## KNi2Se2 in No. 139, fixed KNi2S2 cell
DFT (r2SCAN) results
single-crystal elastic constant C33: 86.50 GPa
single-crystal elastic constant C44: 28.46 GPa
Poisson's ratio (Hill): 0.351
isotropic aggregate V_P: 4.409 km/s
polycrystalline transverse sound velocity: 2.114 km/s
Debye temperature derived from elastic moduli: 270.8 K
experimental value: unstrained KNi2Se2 (ThCr2Si2-type tetragonal, I4/mmm): Debye temperature 211 K (powder, calorimetric, specific heat)

## BaSbO3 in No. 221, 2 GPa
PET-OMAD-S (machine-learned potential) results
polycrystalline shear modulus in the Voigt-Reuss-Hill approximation: 74.57 GPa
Hill-averaged Young's modulus: 187.9 GPa
single-crystal elastic constant C11: 256.8 GPa
single-crystal elastic constant C12: 67.44 GPa
single-crystal elastic constant C44: 63.53 GPa
Poisson's ratio (Hill): 0.260